α-rhodium(III) oxide | DFT (r2SCAN) | shear modulus: 112.4 GPa | Young's modulus: 293 GPa
In3P2 (space group Cm), NSP calculation | r²SCAN+rVV10 | energy of formation: -0.3 eV per atom
ordered Mg0.25Cd0.75Te (space group P-43m) | r²SCAN+rVV10 | energy of formation: -0.6 eV per atom
La2NiSnS6 (space group P-1) | r²SCAN+rVV10 | volume: 21 Å³ per atom
BiFe12O19 (space group Ama2) | r²SCAN+U (remark: the magnetic order is undecided) | net moment: 0.7 μB per atom
monoclinic thallium gallium diselenide (space group C2/c) | r²SCAN+rVV10 | shear modulus: 8 GPa | Young's modulus: 22 GPa
BaAl3Ge (space group I4mm) | DFT (r2SCAN) | net moment: 0.0 μB per atom
CaAl2TaS6 (space group P21) | DFT (r2SCAN) | density: 3.45 g/cm³ | energy above competing phases: 37 meV/atom | cohesive energy: 4.96 eV/atom
CaZn2O3 (space group Cc) | DFT (r2SCAN) | calculated band gap: 2.3 eV
ZnGa2SiO6 (space group Aem2) | DFT (r2SCAN) | density: 5.43 g/cm³ | energy above competing phases: 38 meV/atom | cohesive energy: 5.16 eV/atom
TiCu3Si3 (space group Cmcm) | DFT (r2SCAN) | energy of formation: -0.2 eV per atom
vanadium monotelluride (space group R-3m) | r²SCAN+rVV10 | density: 6.51 g/cm³ | cohesive energy: 4.31 eV/atom
TiCrMnC (space group P4/mmm) | DFT (PBEsol) | energy of formation: -0.4 eV per atom
Si3O4N2H2 (space group I-42m) | DFT (r2SCAN) | density: 1.81 g/cm³ | energy above competing phases: 12 meV/atom | cohesive energy: 5.60 eV/atom
CuIrO2 (space group P-6m2) | DFT (r2SCAN) | density: 11.27 g/cm³ | energy above competing phases: 228 meV/atom | cohesive energy: 4.69 eV/atom | states at Fermi level: 0.67 per eV per atom
MnFeB (space group Ima2), (100) surface | DFT (r2SCAN) | surface energy: 2.6 J/m²
V5Tc5O24 (space group P21212) | hybrid DFT (HSE06) | net moment: 0.0 μB per atom
NaTlRhMo2O3(PO4)3 (space group Pmmn) | r²SCAN+U | energy of formation: -2.1 eV per atom
TiTa4Se2S6 (space group P63/mmc), double counting: fixed, bands: pbesol, kelvin: 300 | PBEsol+DMFT at 300 K with a fixed double counting, paramagnetic | paramagnet's gap by DMFT: 0.0 eV | mass enhancement by DMFT: 1.93 | electronic heat capacity coefficient γ by DMFT, per formula unit: 21.2 mJ/(mol K²) | largest instantaneous local moment along one axis by DMFT: 1.56 μB
GaReI6 (space group P-1) | r²SCAN+rVV10 | energy of formation: -0.2 eV per atom
Ca4Mg3H14(20-21) surface (space group P-62m) | DFT (r2SCAN) | surface energy: 0.7 J/m²
BaGa2GeTe5 (space group P-1) | DFT (r2SCAN) | energy of formation: -0.7 eV per atom
Mn3Zn2Ge5 (space group P21/m) | DFT (r2SCAN) | volume: 16 Å³ per atom
MnInGaAlO6 (space group P3m1) | DFT (r2SCAN) | bulk modulus: 207 GPa
Cu3ZnO4 (space group P-4m2) | DFT (r2SCAN) | energy of formation: -1.0 eV per atom
BaIrTe3 (space group C2/c) | DFT (r2SCAN) | density: 7.19 g/cm³ | energy above competing phases: 73 meV/atom | cohesive energy: 4.18 eV/atom | states at Fermi level: 0.31 per eV per atom
Zr3O5(O2) (space group P21/m) | r²SCAN+rVV10 | density: 5.60 g/cm³ | energy above competing phases: 104 meV/atom | cohesive energy: 7.11 eV/atom
Pd2GaAs(100) surface (space group Pmn21) | DFT (r2SCAN) | work function: 4.7 eV
SiS2 (space group Pmc21), no spin | r²SCAN+rVV10 | energy of formation: -0.7 eV per atom [experimental value: SiS2 (Ibam): formation enthalpy -250 kJ/mol, or -0.88 eV/atom (298 K, thermochemical tables)]
InGa2AlO6 (space group Pna21) | DFT (r2SCAN) | density: 5.87 g/cm³ | energy above competing phases: 44 meV/atom | cohesive energy: 5.16 eV/atom
Hf3Te5 (space group P-1) | r²SCAN+rVV10 | density: 8.49 g/cm³ | energy above competing phases: 4 meV/atom | cohesive energy: 5.01 eV/atom | states at Fermi level: 0.36 per eV per atom
MnAlO2(BO3) (space group P-1) | r²SCAN+U | density: 4.26 g/cm³ | energy above competing phases: 9 meV/atom